compound & symmetry & case & method & remark & result & observed \\
\hline
tetragonal Rb$_{4}$FeSbCl$_{12}$ & P4/mmm, No. 123 & -3% biaxial strain in the (001) plane & DFT-LDA & - & magnetic moment 0.27 μB/atom & - \\
Hg2Zn5S6Te & R3m & +2% biaxial strain in the (0001) plane & DFT-LDA & - & volume 22.3 Å³/atom & - \\
HfSSe & P21/m & - & HSE06@PBE & - & theoretical smallest direct gap 1.700 eV & - \\
orthorhombic LaSb$_{2}$ & Cmcm, No. 63 & +1% biaxial strain in the (001) plane & DFT (PBEsol) & - & lattice constant a 4.516 Å; lattice constant b 17.38 Å; lattice constant c 4.382 Å; density 7.383 g/cm³; mean distance to the nearest neighbour 3.160 Å; shortest distance from La to its first shell of neighbours 3.228 Å & - \\
spinel CdGa2O4 & Fd-3m & +0.5% biaxial strain in the (001) plane & DFT (PBEsol) & - & energy relative to the unstrained cell 0.151 meV/atom; mean in-plane stress, positive in tension 0.617 GPa & - \\
trigonal W$_{4}$Se$_{7}$Te & P3m1, No. 156 & -3% biaxial strain in the (0001) plane & GFN1-xTB (tight binding) & - & volume 17.9 Å³/atom & - \\
orthorhombic ZrMoN$_{2}$ & Pnnm, No. 58 & - & DFT (PBEsol) & - & density of states within about 0.4 eV of the Fermi level 0.440 states/eV per atom; energy relative to the P-3m1 order with 25% unlike pairs -50.38 meV/atom & - \\
B2 NiMn & - & at 8 GPa & r2SCAN meta-GGA & - & magnetic moment 2.35 μB/atom & - \\
tetragonal LaYAu$_{2}$Bi$_{4}$ & P4mm, No. 99 & +2% uniaxial strain along [100] & DFT (PBEsol) & - & lattice constant c 9.548 Å; density 11.54 g/cm³; mean distance to the nearest neighbour 3.104 Å; shortest distance from Bi to its first shell of neighbours 2.935 Å; mean transverse strain -0.729 % & - \\
CuAu-type InGaP$_{2}$ & - & -1% biaxial strain in the (001) plane & DFT (PBE) & without LO-TO splitting & highest zone-center phonon 332 cm-1 & unstrained InGaP2 (alloy, F-43m): highest zone-centre phonon 372 cm⁻¹ (infrared transmission) \\
orthorhombic Fe$_{3}$NiAsP & Pmc2$_{1}$, No. 26 & - & DFT (PBE) & - & volume 11.8 Å³/atom & - \\
rutile SnO$_{2}$ & - & +1.2% biaxial strain in the (110) plane & LAK & - & energy relative to the unstrained cell 5.493 meV/atom; mean in-plane stress, positive in tension 6.248 GPa & - \\
trigonal In$_{3}$GaSe$_{3}$S & P3m1, No. 156 & +3% biaxial strain in the (0001) plane & GW (G0W0@PBE) & doubtful: the gap is so narrow that the bands may be crossed or inverted & theoretical band gap 0.07 eV & - \\
hexagonal TaC & P6$_{3}$mc, No. 186 & - & DFT (PBE) & - & density 11.37 g/cm³; mean distance to the nearest neighbour 2.082 Å; lattice constant a 3.426 Å; lattice constant c 11.09 Å; mean distance from the Ta site to its 4 nearest neighbours 2.092 Å & TaC (face-centred cubic, Fm-3m): density 14.3 g/cm³ \\
Hf3ZrO8 & Cmmm & - & r2SCAN meta-GGA & - & lattice constant a 7.139 Å; lattice constant b 10.10 Å; lattice constant c 3.570 Å; density 9.742 g/cm³; mean distance to the nearest neighbour 2.180 Å; shortest distance from Hf to its first shell of neighbours 2.177 Å & - \\
tetragonal SnSi$_{3}$ & P$\bar{4}$m2, No. 115 & - & GFN1-xTB (tight binding) & - & volume 24.1 Å³/atom & - \\
LiNbO3-type MnSnO$_{3}$ & - & -4.5% biaxial strain in the (0001) plane, other dimensions held & PET-OMat-S (machine-learned potential) & - & energy relative to the unstrained cell 67.73 meV/atom; mean in-plane stress, positive in tension -21.71 GPa & - \\
KNaBi2Hf4O12 & Pmm2 & - & HSE06@PBE & - & theoretical smallest direct gap 5.096 eV & - \\
tetragonal BaSrTi$_{2}$O$_{6}$ & P4/mmm, No. 123 & -3% biaxial strain in the (110) plane & DFT (PBE) & - & volume 12.1 Å³/atom & - \\
WMoSe$_{4}$ & - & two-dimensional structure & HSEsol & doubtful: the step to a band edge, which was taken from another method's bands, may not hold here & electron affinity 5.14 eV & - \\
RuRhCo2 & R-3m & - & DFT (PBEsol) & - & density 11.13 g/cm³; mean distance to the nearest neighbour 2.541 Å; lattice constant a 2.590 Å; lattice constant c 24.79 Å; mean distance from the Ru site to its 12 nearest neighbours 2.561 Å & - \\
Ge & Cmcm & - & LAK & doubtful: it includes the strain energy of another functional's geometry & energy relative to the diamond structure 116.2 meV/atom & - \\
Co & Fm-3m & - & DFT (PBE) & doubtful & density 9.446 g/cm³; mean distance to the nearest neighbour 2.447 Å; lattice constant a 3.460 Å; mean distance from the Co site to its 12 nearest neighbours 2.447 Å & density 8.8 g/cm³ (fcc, 298 K), a = 3.55 Å (fcc (β), 293 K) \\
MgCdZn2O4 & P3m1 & +1.5% biaxial strain in the (0001) plane & mBJ & - & hole mass (harmonic mean over directions) 1.254 m_e & - \\
orthorhombic Hf$_{2}$SnGeO$_{8}$ & Cmmm, No. 65 & - & DFT (PBEsol) & - & bulk modulus 217 GPa & - \\
PtNiGe & P63/mmc & - & DFT (PBEsol) & - & lattice constant a 4.195 Å; lattice constant c 5.334 Å; density 13.34 g/cm³; mean distance to the nearest neighbour 2.504 Å & - \\
rhombohedral HgZn$_{4}$Se$_{3}$Te$_{2}$ & R3m, No. 160 & - & DFT (PBEsol) & - & volume 25.7 Å³/atom & - \\
tetragonal LaRh$_{2}$Ge$_{2}$ & I4/mmm, No. 139 & - & r2SCAN meta-GGA & - & density of states within about 0.2 eV of the Fermi level 0.486 states/eV per atom & - \\
hexagonal MnTiN$_{2}$ & P6$_{3}$/mmc, No. 194 & - & SevenNet-l3i5 (machine-learned potential) & not the ground state & formation energy -0.90 eV/atom & - \\
rhombohedral LaYAl$_{2}$O$_{6}$ & R32, No. 155 & - & SCAN & - & electron effective mass 1.24 m_e & - \\
monoclinic Al$_{2}$PAs & Pm, No. 6 & +1.6% uniaxial strain along [010] & GFN1-xTB (tight binding) & - & energy relative to the unstrained cell 1.480 meV/atom; uniaxial stress, positive in tension 1.361 GPa & - \\
LiAgCl2 & R-3m & -2% uniaxial strain along [0001] & PBE+D3(BJ) & - & hole mass (harmonic mean over directions) 0.999 m_e; energy relative to the unstrained cell 0.853 meV/atom; uniaxial stress, positive in tension -0.699 GPa & - \\